Task: estimate the r²SCAN result for Sr(PF6)F in P21/c.
Answer: mean atomic volume 13.1 Å^3/atom

Task: estimate the r²SCAN result for Ba$_5$Hf$_3$Sb$_2$O$_{15}$ in C2/m.
Answer: mean atomic volume 14.9 Å^3/atom

Task: estimate the HSE06 result for CrVO4-type gallium phosphate.
Answer: mean atomic volume 10.4 Å^3/atom
Experimentally, GaPO4 (P3121) has a volume of 12.60 Å³/atom (173 K, diffraction).

Q: What does PBEsol give for ZnGa$_2$ZrN$_4$ in R3m?
A: The mean atomic volume is 11.7 Å^3/atom.